Computed values

| compound | symmetry | case | method | remark | result | experimental value |
|---|---|---|---|---|---|---|
| Ta8Rh | - | (110) film, about 14 Å thick, with V for the outermost Ta | HSE | - | calculated E_gap 0.00 eV | - |
| MgSc2Zn | Fm-3m | Li substituting for Zn, 1 in 8 | r²SCAN | - | a-axis lattice constant 6.935 Å; mean distance between the dopant and its 8 nearest neighbours 3.046 Å; volume change per atom 1.207 % | - |
| Al₂CuPtRu₂ | Cmmm, No. 65 | (100) surface, 8.3 Å slab | HISS+SOC | - | DOS within ~0.2 eV of EF 0.473 states/eV per atom | - |
| CuNiMo | P-6m2, No. 187 | - | SevenNet-0 (machine-learned potential) | - | K0 209 GPa | - |
| W₂TaN₃ | P3m1, No. 156 | neutral point defect v_W (site 3 of 4), simulation box of 48 atoms | r²SCAN | - | average outward breathing displacement of the defect's nearest neighbours -0.034 Å; maximum displacement of a host atom from its unrelaxed position 0.213 Å | - |
| Cu2In | Fd-3m | neutral B interstitial, 24-atom cell, In-rich | HSE | doubtful: it includes the strain energy of another functional's geometry | E_form 2.95 eV | - |
| Rh₃Ti₅ | P6₃/mcm, No. 193 | point defect Mo_Ti (8-fold site), on 1 of 20 sublattice sites | SCAN | doubtful: it includes the strain energy of another functional's geometry | energy of substitution 0.77 eV | - |
| PtCa₂P | Amm2, No. 38 | - | r2SCAN+SOC | doubtful: it includes the strain energy of another functional's geometry | ΔEf -1.09 eV atom⁻¹ | - |
| Y3ScO6 | R-3 | In substituting for Y, 1 in 12 | GGA-PBEsol | - | calculated maximum gap around the Fermi energy 3.887 eV; calculated HOMO-LUMO gap 3.887 eV | - |
| Cu2CdSiS3Se | Cm | (010) surface, 15.5 Å film | r2SCAN+D3(BJ)-ATM | - | ionization energy 5.68 eV | - |
| ordered Cd₀.₅Zn₀.₅Se | R3m, No. 160 | neutral point defect v_Zn (site 2 of 2), simulation box of 32 atoms | SCAN | - | calculated maximum gap around the Fermi energy 1.190 eV; calculated HOMO-LUMO gap 0.000 eV | undoped Cd0.5Zn0.5Se (alloy, F-43m): band gap = 2.1 eV (experimental value quoted from Adachi's 2009 compilation) |
| FeZr₆Si₂ | P31m, No. 157 | point defect Zn_Si, on 1 of 6 sublattice sites | r²SCAN | - | energy of substitution 1.56 eV | - |